Computed values

Crystal, Space group, Case, Theory, Cell volume per atom [A^3/atom], expt.
LiNbO3-type magnesium metastannate, -, -1% uniaxial strain along [0001], PET-OMat-S (machine-learned potential), 11.5, -
thenardite (disodium sulfate), Fddd, -, PBEsol, 12.7, volume = 12.67 Å³/atom (diffraction)
wurtzite indium monoantimonide, P6_3mc, started as wurtzite, PBE+D4, 35.0, InSb (F-43m): volume = 34.12 Å³/atom (diffraction)
Hg2HfZrSi2, P-3m1, -, PBEsol, 18.2, -
Ag2FBr, Amm2, -, PBEsol, 18.8, -
wurtzite zinc monoselenide, P6_3mc, -, LDA, 21.8, volume = 22.39 Å³/atom (diffraction)
InGa3S4, P3m1, -, SevenNet-0+D3(BJ) (machine-learned potential), 22.6, -
Cs2Pd3Se4, Fddd, -, PET-OMAD-S (machine-learned potential), 28.2, -
sodium iron arsenide (NaFeAs), P4/nmm, +1.2% biaxial strain in the (001) plane, MACE-MPA-0 (machine-learned potential), 17.0, -
HfTi3Si2Ge2, Pm, -3.6% uniaxial strain along [100], PBE, 15.9, -
RbLi4La, P6/mmm, -3% uniaxial strain along [0001], PBEsol, 34.2, -
LiZnNbO4, P4122, +0.8% uniaxial strain along [001], PET-OMAD-S (machine-learned potential), 11.0, "unstrained LiZnNbO4 (P4122): volume = 11.07 Å³/atom (293 K, diffraction)"
Sn2GeTe3, P-3m1, -, PBE, 30.8, -
SiC7, P-43m, +2% biaxial strain in the (001) plane, non-SCC DFTB+LJ (tight binding), 7.5, -
calcite-type indium(III) borate, -, -, PBEsol, 10.5, "volume = 10.36 Å³/atom (296 K, diffraction)"
MoSiC2, Amm2, Pm order with 67% unlike pairs, PET-OMAD-S (machine-learned potential), 11.5, -
PdAuAgPb, R-3m, at 5 GPa, PBE, 18.6, -
tetragonal BiOBr, P4/nmm, -, PBE+D3(BJ), 20.9, volume = 20.64 Å³/atom (diffraction)
VTaC2, R-3m, -, PET-MAD-S 1.6 (machine-learned potential), 10.0, -
KLiTe2, P6_3/mmc, at 0.5 GPa, PBE+D4, 32.8, -
Al8C3Si3, Cm, -1% biaxial strain in the (001) plane, PBE, 15.7, -
yttrium orthoniobate (YNbO4), P-4m2, at 4 GPa, PBEsol, 11.0, YNbO4 (C2/c) at ambient pressure: volume = 12.36 Å³/atom (diffraction)
CdZnTe2, Pmm2, +1.5% biaxial strain in the (001) plane, bond-order (force field), 31.0, -
LaOH, Fddd, at 9 GPa, optB88-vdW, 16.1, -
Hf2Ti2C3N, R3m, -, LDA, 10.7, -
Ba3Sn2TiO9, P4/mmm, +0.8% biaxial strain in the (100) plane, rigid-ion Morse (force field), 13.8, -
TaNbP2O10, Pm, -, PET-OMAD-S (machine-learned potential), 12.7, -
ZrSiC2, P6_3mc, -, SevenNet-l3i5+D3(BJ) (machine-learned potential), 13.5, -
Sb2Se2Te, R-3m, -, PET-OMAD-S+D3(BJ) (machine-learned potential), 26.3, Sb2Se2Te (R3m): volume = 28.79 Å³/atom (diffraction)
VCrMo4N6, P3m1, -, PBE, 9.5, -
BaSrIn2O5, Cc, +0.5% uniaxial strain along [100], r2SCAN, 16.3, -
molybdenum (Mo), -, +1.2% uniaxial strain along [111], PBE, 15.9, unstrained Mo (Im-3m): volume = 15.57 Å³/atom (diffraction)